{"compound": "gold aluminum selenide AuAlSe2", "space_group": "R-3m, rhombohedral", "method": "GGA-PBEsol", "bulk elastic modulus [GPa]": 68}
{"compound": "cobalt nickel vanadium sulfide Co4NiVS8", "space_group": "R3m, rhombohedral", "method": "HSE", "remark": "doubtful", "calculated E_g [eV]": 0.5}
{"compound": "Mg2InAl2", "space_group": "P2/m", "method": "GGA-PBEsol", "crystal density [g/cm³]": 3.584, "mean nearest-neighbour distance [Å]": 2.832, "lattice constant a [Å]": 4.456, "unit-cell edge length b [Å]": 3.124, "cell length c [Å]": 7.561, "interaxial angle β in the conventional cell [degrees]": 106.9}
{"compound": "magnesium tin bromide MgSn2Br6", "space_group": "C2/m, monoclinic", "method": "r2SCAN+rVV10", "calculated lowest direct band-gap energy E_dir [eV]": 3.151}
{"compound": "ScTaCo4Ga2 intermetallic", "space_group": "P-6m2, hexagonal", "method": "HISS", "DOS within ~0.2 eV of E_F [states/eV per atom]": 0.271, "spin polarization P close to the Fermi level [%]": -29.81, "maximum site-projected spin moment [μ_B]": 1.921}
{"compound": "copper germanium selenide", "space_group": "Cmc21, orthorhombic", "method": "HSE", "calculated E_g [eV]": 0.9, "measured": "Cu2GeSe3 (diamond type): band gap = 0.8 eV"}
{"compound": "aluminum indium arsenide AlIn5As6", "space_group": "P31m, trigonal", "method": "GGA-PBEsol", "ΔE_f [eV atom⁻¹]": -0.2}
{"compound": "α-NbO2", "space_group": "I41/a", "system": "-0.5% biaxial strain in the (001) plane", "method": "vdW-DF3-opt1", "average volume per atom [Å3/atom]": 12, "measured": "unstrained NbO2 (I41/a): volume = 11.71 Å³/atom (diffraction)"}
{"compound": "S3TeZn4", "space_group": "R3m, rhombohedral", "system": "at p = 2 GPa", "method": "WC", "average volume per atom [Å3/atom]": 21}
{"compound": "AlCoNiCu intermetallic", "space_group": "Pmmm, orthorhombic", "method": "HSE", "calculated E_g [eV]": 0.0}
{"compound": "AgC4CuN6", "space_group": "Amm2, orthorhombic", "system": "+2% biaxial strain parallel to (001), zero out-of-plane strain", "method": "GGA-PBEsol", "calculated lowest direct band-gap energy E_dir [eV]": 2.442}
{"compound": "CaO8S2Sr", "space_group": "R-3, rhombohedral", "system": "uniaxial strain ∥ [0001]: -1.6%", "method": "HSE", "electron band mass [m₀]": 0.48}
{"compound": "C8H6N2O2Se4", "space_group": "P-1, triclinic", "system": "+1.6% biaxial strain parallel to (100), zero out-of-plane strain", "method": "rev-vdW-DF2", "reciprocal of the direction-averaged inverse hole effective mass [m₀]": 0.539}
{"compound": "BiInS3Sb2Te3", "space_group": "Pm, monoclinic", "method": "mTASK", "reciprocal of the direction-averaged inverse hole effective mass [m₀]": 0.391, "median of the optical transition energies [eV]": 2.998}
{"compound": "CaAg2 intermetallic", "space_group": "Imma, orthorhombic", "system": "(001) in-plane biaxial strain of -1%", "method": "r²SCAN", "ΔE vs. the undeformed cell [meV/atom]": 0.992, "⟨σ_∥⟩ (tension positive) [GPa]": -0.628}
{"compound": "yttrium nickel zinc germanide Y2Ni3ZnGe4", "space_group": "P-4m2, tetragonal", "system": "at p = 4 GPa", "method": "HSE", "average volume per atom [Å3/atom]": 16}
{"compound": "C6H7NO3", "space_group": "P21/m, monoclinic", "system": "at p = 1.5 GPa", "method": "r2SCAN+D3(BJ)", "remark": "without LO-TO splitting", "highest-frequency Γ mode without LO–TO splitting [1/cm]": 3267}
{"compound": "gold indium antimonide Au8In2Sb", "space_group": "C2/m, monoclinic", "method": "MS1", "remark": "doubtful: it includes the strain energy of another functional's geometry", "ΔE_f [eV atom⁻¹]": -0.1}
{"compound": "NpSe", "space_group": "Fm-3m", "method": "GGA-PBEsol", "DOS within ~0.2 eV of E_F [states/eV per atom]": 3.543, "avg. Fermi velocity v_F [10⁵ m/s]": 1.011, "spin polarization P close to the Fermi level [%]": 84.53, "maximum site-projected spin moment [μ_B]": 3.595, "measured": "ordered moment = 1.3 μB (for Np)"}
{"compound": "ruthenium cobalt nickel germanide RuCo3Ni4Ge4", "space_group": "P3m1, trigonal", "method": "r²SCAN", "ΔE_f [eV atom⁻¹]": -0.1}
{"compound": "C12H12S4", "space_group": "P21/c", "system": "at 4 GPa", "method": "r2SCAN+D3(BJ)", "remark": "without LO-TO splitting", "highest-frequency Γ mode without LO–TO splitting [1/cm]": 3145}
{"compound": "zinc bismuth oxide Zn4Bi2O", "space_group": "I4/mmm, tetragonal", "method": "MACE-MPA-0 (machine-learned potential)", "average volume per atom [Å3/atom]": 19}
{"compound": "Mo3ReS2Se4Te2", "space_group": "P3m1, trigonal", "method": "rev-vdW-DF2", "ΔE_f [eV atom⁻¹]": -0.5}
{"compound": "rubidium rhenium fluoride RbReF6", "space_group": "Fm-3m, cubic", "method": "GGA-PBEsol", "maximum site-projected spin moment [μ_B]": 1.588}
{"compound": "C18H10Te4", "space_group": "P-1, triclinic", "method": "rVV10", "remark": "without LO-TO splitting", "highest-frequency Γ mode without LO–TO splitting [1/cm]": 3128}
{"compound": "Ge20H46N2O2Zn2", "space_group": "P-1, triclinic", "method": "mBEEF", "remark": "doubtful: it includes the strain energy of another functional's geometry", "ΔE_f [eV atom⁻¹]": 0.0}
{"compound": "powellite (calcium molybdate)", "system": "at p = 6 GPa", "method": "GGA-PBEsol", "average volume per atom [Å3/atom]": 12, "measured": "CaMoO4 (I41/a) at ambient pressure: volume = 12.99 Å³/atom (298 K, diffraction)"}
{"compound": "lead telluride", "space_group": "P63/mmc, hexagonal", "system": "uniaxial strain ∥ [0001]: +1%", "method": "r²SCAN", "average volume per atom [Å3/atom]": 36, "measured": "unstrained PbTe (Fm-3m): volume = 29.18 Å³/atom (diffraction)"}
{"compound": "zirconium aluminum carbide Zr5Al2C3", "space_group": "R-3m, rhombohedral", "method": "GGA-PBEsol", "average volume per atom [Å3/atom]": 16}
{"compound": "Ge3N8Si3", "space_group": "R3, rhombohedral", "method": "AM05", "electron band mass [m₀]": 0.37}
{"compound": "NiSn2 intermetallic", "space_group": "I4/mcm, tetragonal", "method": "MACE-MPA-0 (machine-learned potential)", "average volume per atom [Å3/atom]": 19}
{"compound": "Cu2Sn3Pb", "space_group": "Pn-3m", "method": "SCAN+rVV10", "remark": "doubtful", "DOS within ~0.4 eV of E_F [states/eV per atom]": 0.514}